Calculated properties

Q: What does HSE06 hybrid DFT give for K2Na2Te4Ti (C222) (-1% isotropic strain within the (100) plane)?
A: The volume is 41 Å³/atom.

Task: estimate the MS-PBEl result for CrMn3Mo2 (R-3m) (biaxially strained by +1% in the (0001) plane, cell otherwise fixed).
Answer: theoretical band gap 0.0 eV

Task: estimate the HSE12s result for Cu3TaSe4 (P-43m) (on the lattice of Cu3AsSe4).
Answer: theoretical band gap 1.3 eV
In experiments on unstrained Cu3TaSe4 (P-43m), the band gap is 2.36 eV (powder, optical measurement).

Q: What does GGA-PBEsol give for gallium(III) oxide (R-3) (at 3 GPa)?
A: The static dielectric constant is 14.
Experimentally, Ga2O3 (β, monoclinic, C2/m) at ambient pressure has a static permittivity of 10.

Task: estimate the SevenNet-l3i5 (machine-learned potential) result for Cs2PdF6 (P-3m1).
Answer: formation energy -2.2 eV/atom

Task: estimate the PET-OMat-S (machine-learned potential) result for ClCs4I4Tl (I4).
Answer: bulk modulus 9 GPa

Q: What does PET-OMAD-S (machine-learned potential) give for BaWAs3 (C2/m)?
A: The formation energy is -0.2 eV/atom.

Q: What does r2SCAN meta-GGA give for NaNbS3 (R-3)?
A: The hole mass (harmonic mean over directions) is 0.867 m_e.